wurtzite boron nitride / GW (G₀W₀@PBEsol) / calculated band-gap energy: 6.74 eV [measured: BN (phase not stated): band gap = 6.0 eV]
scandium aluminum gallium nitride (Sc₃Al₂GaN₆) [#25], lattice parameters set to Sc₃Al₂InN₆ values / DFT (PBEsol) / calculated band-gap energy: 0.87 eV
KNN [#160], sheared by +3.6% between the [0001] and [1-100] axes / DFT (PBE) / calculated band-gap energy: 2.24 eV
Mg₂PbSeTe₂ [#8], lattice parameters set to PbCd₂SeTe₂ values / HSE06@PBE / calculated band-gap energy: 1.80 eV
lead tin hafnium oxide (PbSnHf₂O₆) [#123], at a pressure of 6 GPa / HSE06@PBE / calculated band-gap energy: 3.03 eV
SnGeSiN₄ [#6], uniaxial ε_[100] = +1%, ε⊥ = 0 / HSE06@PBE / calculated band-gap energy: 2.97 eV
ordered Sc₀.₅In₀.₅N [#166] / GW (G₀W₀@PBE) / calculated band-gap energy: 2.95 eV
TaSSe [#187] / HSE03 / calculated band-gap energy: 0.00 eV [measured: TaSSe (1T, P-3m1): band gap = 0 eV (a metal, no gap)]
scandium gallium zinc oxide (ScGaZnO₄) [#160], lattice parameters set to InGaZnO₄ values / DFT (PBEsol) / calculated band-gap energy: 2.20 eV
AgNbO3 [R3c] / HSE06@PBE / calculated band-gap energy: 4.06 eV [measured: AgNbO3 (phase not stated): band gap = 2.8 eV (approximate)]
ordered CdSe₀.₂₅Te₀.₇₅ [#156], (0001) in-plane biaxial strain of -2% / PBE0@PBE / calculated band-gap energy: 1.63 eV
Fe₂BaP₂I₂ [#71] / DFT-LDA / calculated band-gap energy: 0.00 eV
bismuth antimonide (Bi₅Sb₃) [#160] / r2SCAN+rVV10 / calculated band-gap energy: 0.00 eV
Ir-Cu-Al compound IrCuAl [#12], at a pressure of 2 GPa / r2SCAN meta-GGA / calculated band-gap energy: 0.00 eV
cesium silver oxide (Cs₃AgO) [#194], (10-10) in-plane biaxial strain of -1% / HSE06@PBE / calculated band-gap energy: 2.55 eV
cesium bromide [#221], lattice parameters set to TlBr values / DFT (PBEsol) / calculated band-gap energy: 4.14 eV [measured: unstrained CsBr (CsCl type, Pm-3m): band gap = 7.3 eV (mostly low-temperature values)]
titanium tungsten oxide (TiWO₅) [#38], (100) in-plane biaxial strain of +0.75% / DFT (PBE) / calculated band-gap energy: 0.00 eV
Ni2PdIn3 [Cmmm] / DFT-LDA / calculated band-gap energy: 0.00 eV
FeSi-type ruthenium monosilicide [#198] / HSE06 hybrid DFT (remark: doubtful: the step to a band edge, which was taken from another method's bands, may not hold here) / calculated band-gap energy: 0.65 eV [measured: band gap = 0.26 eV (electrical transport)]
Al₃PAs₂ [#156] / PBE0@PBE / calculated band-gap energy: 2.67 eV
indium gallium yttrium nitride (In₂GaYN₄) [#82] / HSE06@PBE / calculated band-gap energy: 2.06 eV
AlInPAs [#25], at a pressure of 2 GPa / GW (G₀W₀@PBE) / calculated band-gap energy: 1.62 eV
perovskite barium zirconium sulfide [#62], (100) in-plane biaxial strain of +2% / DFT (PBEsol) / calculated band-gap energy: 0.68 eV [measured: unstrained BaZrS3 (orthorhombic perovskite, Pnma): band gap = 1.96 eV (single crystal, 80 K, photoluminescence)]
manganese sulfide (Mn₃S₄) [#227], (111) in-plane biaxial strain of +1.2% / DFT (PBE) / calculated band-gap energy: 0.00 eV